Computed values

Calculations on a neutral Si vacancy defect (Vac_Si) (site 1 of 2) in Nb3WSi2C6 [P3m1, no. 156] (cell size N_atoms = 36) with rev-vdW-DF2 yield a density of electronic states g(E) within roughly 0.4 eV on either side of the Fermi level of 0.466 states/eV per atom.

Calculations on a film with its surfaces parallel to the (11-20) planes of CuIrS2 (ca. 14 Å thick, in the ordered crystal's own setting, outermost Ir sites occupied by Ru) with GGA-PBEsol yield a ⟨dNN⟩ of 2.174 angstrom, an out-of-plane distance between the outermost atoms of 12.20 angstrom and a distance from a substituted site to the nearest host atom in the film of 2.254 angstrom.

Calculations on CaRuIrSi2 [I-4m2, no. 119] with GGA-PBEsol yield a density of electronic states g(E) within roughly 0.2 eV on either side of the Fermi level of 0.498 states/eV per atom, a G_VRH of 81.51 GPa, an aggregate Young's modulus Y (VRH) of 205.3 GPa, a stiffness matrix element C11 of 265.5 GPa, a stiffness matrix element C12 of 109.0 GPa and a stiffness matrix element C13 of 87.37 GPa.

Calculations on IrNiAg5 [Cm, no. 8] with GGA-PBEsol yield an E_form of 0.3 eV/atom.

With HISS+SOC, we obtain for the BiAlO3 (001) surface [Pcca, no. 54] (film thickness 14.7 Å) a valence band maximum below the vacuum level of 6.7 eV.

With GGA-PBEsol, we obtain for N-site O (O_N) (site 2 of 2) in Al8C3N4 [R-3m, no. 166] (site fraction 1/12) (remark: doubtful) a substitution energy E_sub of -0.8 eV.

Calculations on MoRuIrO6 [P3m1] with optB88-vdW yield a density of electronic states g(E) within roughly 0.2 eV on either side of the Fermi level of 0.290 states/eV per atom, a spin polarization near EF of -6.59 % and a max. atomic spin moment ms of 1.601 μB.

Calculations on Ca-site Cd (Cd_Ca) (11-fold site) in Ca3SiO [Imma, no. 74] (16.7% Cd doping) with M06-SX yield a computed widest gap in the density of states around EF of 0.484 eV and a computed HOMO-LUMO gap of 0.484 eV. Experiment gives undoped Ca3SiO (Imma) a band gap of 0.87 eV (powder, diffuse reflectance).

Calculations on the (10-10) surface of Ti3Nb3GeSi2 [P-62m] (5.9 Å film) with rev-vdW-DF2 yield a workfunction of 4.1 eV.

With HSE12s, we obtain for the (110) surface of TaAu4 [I4/mmm] (6.2 Å film) a workfunction of 4.6 eV.

Calculations on a neutral native Bi interstitial (Bi_i) in NiBi2O6 [Pnnm, no. 58] (36-site supercell, all Δμ = 0 relative to the elemental phases) with r²SCAN yield a formation enthalpy of -2.1 eV.

Calculations on Sc10Bi3Sb5Te2 [Amm2] with PET-OMat-S (machine-learned potential) yield a compression modulus of 61 GPa.

Calculations on Nb3C2 [C2/m, no. 12] with HSE03 yield a computed energy gap of 0.0 eV.

Calculations on Ti2NiAl3 [P6_3/mmc, no. 194] with GGA-PBEsol yield a compression modulus of 133 GPa.

With r²SCAN, we obtain for ZnGeSbP [I2_12_12_1, no. 24] a compression modulus of 65 GPa.

With GGA-PBEsol, we obtain for the CrRu2 (010) surface [Pnma, no. 62] (film thickness 4.0 Å) a ⟨dNN⟩ of 2.365 angstrom, a height difference between the highest and lowest nuclei in the film of 2.185 angstrom and a shortest interatomic distance of 2.262 angstrom.